Computed values

According to rVV10, Fe3S4 in R-3m (in the Bi3S4 lattice) has a mean distance to the nearest neighbour of 2.346 Å and a mean distance from the Fe site to its first shell of neighbours of 2.497 Å.

At the DFT-HSE06 level, InSbS2 in R3m ((0001) in-plane biaxial strain of +1.5%) shows a calculated band gap of 0.8 eV.

According to SevenNet-0 (machine-learned potential), SrGeH6 in Fm-3m (remark: without LO-TO splitting) has a highest zone-center phonon frequency of 1852 cm-1.

According to DFT-r2SCAN, RbTiPO5 in Pna21 (under an applied pressure of 10 GPa) has a lowest optical phonon at the zone centre (negative if imaginary) of 39.21 cm⁻¹, a mean electronic relative permittivity of 3.571 and a long-wavelength refractive index (mean over directions) of 1.890. Experimentally, RbTiPO5 (Pna21) at ambient pressure has a refractive index of 1.8889 (at 632.8 nm, greatest principal value).

According to DFT-HSE06, Mg4HfSiO8 in P3m1 has a calculated band gap of 6.0 eV.

According to DD-RSH-CAM, C20H14N2O8 in P-1 (under an applied pressure of 8 GPa) has a calculated smallest direct gap of 3.376 eV.

According to HSE06+D3(BJ), YOI in R-3m ((0001) in-plane biaxial strain of -1.2%) has a calculated band gap of 3.1 eV.

According to DFT-PBEsol, ordered PdTe0.5Se0.5S in P1 ((001) in-plane biaxial strain of +0.5%) has a volume of 21 Å³/atom.

At the rev-vdW-DF2 level, WHfS2Te2 in P-3m1 shows a volume of 22 Å³/atom.

At the DFT-r2SCAN level, TiFeNiGa in F-43m (remark: not the ground state) shows a density of states within about 0.2 eV of the Fermi level of 0.428 states/eV per atom, a mean Fermi velocity of 3.561 10⁵ m/s, a spin polarisation near the Fermi level of 48.75 %, a shear modulus (Hill average) of 85.98 GPa, a Young's modulus (Hill average) of 220.0 GPa and an elastic constant C11 of 242.8 GPa.

According to PET-MAD-S 1.6 (machine-learned potential), ordered Mg0.5Zn0.375Cd0.125Se in C2 has a formation energy of -1.1 eV/atom.

At the DFT-PBEsol level, MnFe4Co4Ni in P4mm shows a lattice constant a of 2.450 Å, a lattice constant c of 17.54 Å, a density of 9.035 g/cm³, a mean distance to the nearest neighbour of 2.435 Å, a shortest distance from Ni to its first shell of neighbours of 2.450 Å and a longest distance from Ni to its first shell of neighbours of 2.495 Å.